Simulation summary

DFT (LDA) predicts that YSc2InN4 (I-4m2) has a calculated smallest direct gap of 0.610 eV. HSE06@PBE predicts that the (11-20) surface of SrPbF4 (R-3m) (6.3 Å film) has a calculated smallest direct gap of 5.971 eV. Measurements on PbS0.5Se0.5 (alloy, Fm-3m) find a band gap of 0.33 eV (300 K). DFT-r2SCAN predicts that ordered PbS0.5Se0.5 (P4/nmm) has a calculated smallest direct gap of 0.644 eV. DFT-HSE06 predicts that the (11-20) surface of ordered Sc0.5Ga0.5N (P3m1) (6.7 Å thick film) has a calculated smallest direct gap of 3.054 eV.